RbK₂Au₃P₂ (R3̄m, No. 166) by r²SCAN -> formation enthalpy -0.59 eV/atom
Li₂PbGeO₄ (I4̄2m, No. 121) by r²SCAN -> crystal density 6.14 g/cc, signed distance to the hull of all other phases (positive above) 35 meV/atom, cohesive energy per atom 4.53 eV/atom
KBaNb2N4 (P21/m) by a learned potential, harmonic, on a structure that the potential relaxed and DFT didn't -> lowest Γ-point optical phonon frequency from a machine-learned potential (negative if imaginary) 75 cm-1, highest Γ-point phonon frequency without LO-TO splitting (machine-learning potential) 873 cm-1, lowest phonon frequency at cell-doubling wavevectors from a machine-learning potential (negative if imaginary) 36 cm-1, MLIP minimum phonon frequency ω_min (negative if imaginary, otherwise 0) -69 cm-1, MLIP maximum phonon frequency 873 cm-1
TaVO₅ (Cc, No. 9) by G0W0 with spin-orbit coupling -> theoretical energy gap 4.07 eV
Ac₂MgTiO₆ (P2₁/m, No. 11) by r2SCAN, of the electrons alone, at long wavelengths -> refraction index 2.182, optical birefringence 0.038
BaIn2Ga2 (I4/mmm) by r²SCAN -> volume per atom 26.0 Å³/atom
SmMn₃Sb₃ (Cmcm, No. 63) by HSE06 (remark: 4f levels left out) -> theoretical energy gap 0.46 eV
Heusler Pd₂MnAl by r²SCAN -> crystal density 8.41 g/cc, signed distance to the hull of all other phases (positive above) 17 meV/atom, cohesive energy per atom 4.47 eV/atom, density of states at the Fermi level 0.41 per eV per atom
Mg₂TaN₃ (C2/m, No. 12) by r²SCAN -> ε_∞ (r2SCAN) 7.31
TiIrGa (Pnma, No. 62) by PBE -> formation enthalpy -0.65 eV/atom
tolovkite (IrSbS) (P213) by r2SCAN+rVV10 -> volume per atom 18.5 Å³/atom; vs experimental value: IrSbS (Pca21): volume = 18.23 Å³/atom (diffraction)
YRu₂Ge₂ (I4/mmm, No. 139) by r²SCAN -> fraction of incident solar radiation absorbed by a flat surface 50 %, localised surface plasmon Q factor (−ε_1/ε_2) for 633 nm light 0.00, R at 633 nm 47 %, light transmittance τ_v of a layer of thickness 10 nm under daylight illumination 30 %, ΔR between polarizations at 633 nm 5 points, second-largest principal plasma energy ħω_p as a fraction of the largest 0.72
BaAg₂S₂ (P3̄m1, No. 164) by r2SCAN+rVV10 -> m_h* along the heaviest direction 1.27 m_e, energy separation between the highest and second-highest valence bands at the VBM k-point 0.00 eV, smallest vertical gap to the next band up among states near the conduction band edge 1.64 eV, minimum splitting between the top two valence bands near the VBM 0.00 eV
LuMgPd (P-62m) by r²SCAN -> fraction of incident solar radiation absorbed by a flat surface 31 %, localised surface plasmon Q factor (−ε_1/ε_2) for 633 nm light 0.67, R at 633 nm 63 %, light transmittance τ_v of a layer of thickness 10 nm under daylight illumination 34 %, ΔR between polarizations at 633 nm 2 points, imaginary part of the interband dielectric function averaged over 800–2500 nm 47.1
Cs6S3Br7 (P2) by r2SCAN+rVV10 -> theoretical E_P at the smallest direct gap 0.00 eV
Li₂BaPt (Pmmn, No. 59) by r²SCAN -> fraction of incident solar radiation absorbed by a flat surface 43 %, localised surface plasmon Q factor (−ε_1/ε_2) for 633 nm light 1.15, R at 633 nm 65 %, light transmittance τ_v of a layer of thickness 10 nm under daylight illumination 58 %, ΔR between polarizations at 633 nm 30 points, second-largest principal plasma energy ħω_p as a fraction of the largest 0.96